Computed values

crystal & symmetry & system & method & remark & result & experiment \\
\hline
HfZr2TaSe8 & C2/m & P substituting for Se (site 4 of 4), 1 in 16 & r2SCAN+D3(BJ) & - & substitution energy 1.86 eV & - \\
güggenite (MgCu2O3) & - & Ga substituting for Mg, site fraction 1/8 & HSE06 & doubtful: the cells may differ in a second way, such as a distortion that only some of them made, so their differences needn't come from the stated change & density of electronic states g(E) within roughly 0.4 eV on either side of the Fermi level 0.215 states/eV per atom & - \\
Li2CdGeS4 & Pmn21 & - & HSE06 & - & cell volume per atom 21.4 Å3/atom & volume = 21.10 Å³/atom (296 K, diffraction) \\
Sc2AsPO6 & R3m & - & r²SCAN & - & cell volume per atom 14.5 Å3/atom & - \\
Sr3Ti2RhO9 (strontium titanium rhodium oxide) & P-3m1 & Fe substituting for Ti, site fraction 1/6 & PBEsol+DMFT & doubtful: the result may owe much to the strain of another method's geometry & largest paramagnetic-state d-shell local moment at long times 2.954 μ_B; largest instantaneous d-shell moment m_inst 3.192 μ_B & - \\
Ta3Nb3AsP5 & P1 & neutral Ta vacancy defect (next to 4 As and 2 P), supercell of 48 atoms & HSE06 & - & calculated energy separation between the highest filled and lowest empty states 0.000 eV & - \\
VS & Pnma & (010) surface, 9.5 Å film & MACE-MPA-0 (machine-learned potential) & - & surface energy per unit area 1.00 J/m2 & - \\
Mo2InGaO8 (molybdenum indium gallium oxide) & Imm2 & - & PBEsol+DMFT & - & largest paramagnetic-state d-shell local moment at long times 1.377 μ_B; largest instantaneous d-shell moment m_inst 1.962 μ_B & - \\
WMo3Se4Te4 & Cm & isolated sheet, 2-layer & LDA & - & calculated Eg^dir 0.878 eV & - \\
Ca-Tl compound CaTl3 & Pm-3m & (111) surface, 22.0-Å-thick slab & rMS-RPBEl & doubtful: it includes the strain energy of another functional's geometry & surface energy per unit area 0.33 J/m2 & - \\
Al2Ga2NPAs2 & C2 & - & r2SCAN0 & - & cell volume per atom 18.3 Å3/atom & - \\
TaSn2PtSe8 (tantalum tin platinum selenide) & Pm & - & r2SCAN+D3(BJ) & - & lattice parameter a 8.842 Å; unit cell dimension b 3.705 Å; lattice parameter c 9.113 Å & - \\
Pt-Ni compound Pt3Ni7 & Pmm2 & (110) surface, 4.2-Å-thick slab & r²SCAN & - & density of electronic states g(E) within roughly 0.2 eV on either side of the Fermi level 0.966 states/eV per atom; DOS spin polarization near EF -65.84 %; highest spin magnetic moment among all atomic sites 1.104 μ_B & - \\
Pb5SSe3Te & I4mm & - & PBEsol & without LO-TO splitting & highest optical phonon frequency at Γ 191 cm-1 & - \\
Y-Ni-In compound Y3NiIn5 & - & (10-10) surface slab, thickness ≈ 13 Å, indices referred to the ordered cell, Tl substituted for the outermost In & PBEsol & - & average nearest-neighbor distance 2.826 Å; height difference Δz between the highest and lowest atoms 11.37 Å; dNN between a substituted site and the rest of the film 3.034 Å & - \\
Ru-Ni-Pt-Al compound Ru2Ni3PtAl6 & P4/mmm & Ge substituting for Al (site 1 of 3), x_Ge = 4.17% & r2SCAN+SOC & - & density of electronic states g(E) within roughly 0.4 eV on either side of the Fermi level 0.367 states/eV per atom & - \\